{"compound": "cubic AlBaHfIr", "space_group": "F4̄3m, #216", "method": "PET-OMat-S (machine-learned potential)", "V/N [A^3/atom]": 21.0}
{"compound": "triclinic CdO₂SSeZn₃", "space_group": "P1, #1", "method": "r²SCAN", "V/N [A^3/atom]": 16.9}
{"compound": "zinc-blende cadmium monosulfide", "system": "-1% uniaxial strain along [001]", "method": "r²SCAN", "V/N [A^3/atom]": 25.4, "experiment": "unstrained CdS (F-43m): volume 24.81 Å³/atom (diffraction)"}
{"compound": "alpha-VIr", "space_group": "Cmmm", "system": "-1.5% uniaxial strain along [100]", "method": "SG4", "V/N [A^3/atom]": 13.3, "experiment": "unstrained VIr (Cmmm): volume 13.67 Å³/atom (diffraction)"}
{"compound": "monoclinic Al₃GaPSb₃", "space_group": "Cm, #8", "method": "GGA-PBEsol", "V/N [A^3/atom]": 26.6}
{"compound": "shirokshinite (F₂KMg₂NaO₁₀Si₄)", "method": "r²SCAN+rVV10", "V/N [A^3/atom]": 11.9, "experiment": "volume 12.02 Å³/atom (diffraction)"}
{"compound": "monoclinic H₂Na₂SSe", "space_group": "Pm, #6", "method": "GGA-PBEsol", "V/N [A^3/atom]": 17.7}
{"compound": "rhombohedral F₆NaRu", "space_group": "R3̄, #148", "system": "-0.5% biaxial strain in the (0001) plane", "method": "GGA-PBEsol", "remark": "doubtful: it relaxed to a cell whose proportions differ from the given one's by over 8%", "V/N [A^3/atom]": 16.6}
{"compound": "4H-gold", "system": "started as P63/mmc", "method": "GAM", "V/N [A^3/atom]": 18.9, "experiment": "Au (Fm-3m): volume 16.96 Å³/atom (diffraction)"}
{"compound": "rhombohedral CLaSSc", "space_group": "R3m, #160", "method": "GGA-PBEsol", "V/N [A^3/atom]": 18.5}
{"compound": "tetragonal PdPt", "space_group": "I4₁/amd, #141", "method": "LDA", "V/N [A^3/atom]": 14.5}
{"compound": "rhombohedral yttrium oxide iodide", "space_group": "R3̄m, #166", "method": "HSE06+D3(BJ)", "V/N [A^3/atom]": 22.4}